Simulation summary

PBEsol gives orthorhombic IrCoSi2 in Pmn21, No. 31 (remark: doubtful) an electron-phonon coupling parameter of 0.438 and an electron mean free path at 300 K of 3.004 nm. HSE06 predicts that rhombohedral In2Ga5Sb7 in R3m, No. 160 (remark: doubtful: the gap is so narrow that the bands may be inverted) has an average electron effective mass of 0.02 m₀. PBEsol gives tetragonal Mg2PdH4 in I4/mmm, No. 139 a C33 of 188.6 GPa, a C44 of 41.03 GPa, a νH of 0.270, a polycrystalline P-wave velocity of 5.642 km s⁻¹, a vt (polycrystal) of 3.165 km s⁻¹ and a ΘD (elastic) of 505.2 K. SevenNet-0 (machine-learned potential) gives cubic MoCu3 in Fm-3m, No. 225 a minimum optical phonon frequency ω_min at the Γ point (imaginary modes negative) of 120.6 cm⁻¹. r2SCAN gives tetragonal Ti3Si in I4/mmm, No. 139 (remark: without LO-TO splitting) an ω_max(Γ) of 335 cm⁻¹. PET-MAD-S 1.6 (machine-learned potential) predicts that wurtzite gallium phosphide in P63mc, No. 186 ((11-20) plane strained biaxially by -1.5%) has a cell volume per atom of 19.8 A^3/atom. Experiment gives unstrained GaP (F-43m) a volume of 20.24 Å³/atom (diffraction). r2SCAN predicts that rhombohedral ordered Ba0.5Sr0.5F in R-3m, No. 166 has an E_form of -3.12 eV/atom. r2SCAN predicts that rhombohedral CsScS2 in R3m, No. 160 has a unit cell dimension a of 3.870 angstrom, a cell length c of 24.05 angstrom, a ρ_calc of 3.864 g/cm3, an average nearest-neighbor distance of 2.826 angstrom and an average distance between Sc and its 6 nearest neighbours of 2.630 angstrom.